- NiAs-type beryllium selenide: GFN1-xTB (tight binding) B0 100 GPa; vs experiment: BeSe (zinc blende (B3), F-43m): bulk modulus = 92.2 GPa (powder, 300 K)
- SSeZn2 in P-4m2, +0.5% equibiaxial strain in (001): Stillinger-Weber (force field) (remark: without LO-TO splitting) maximum zone-center phonon frequency (no LO-TO splitting) 439 cm^-1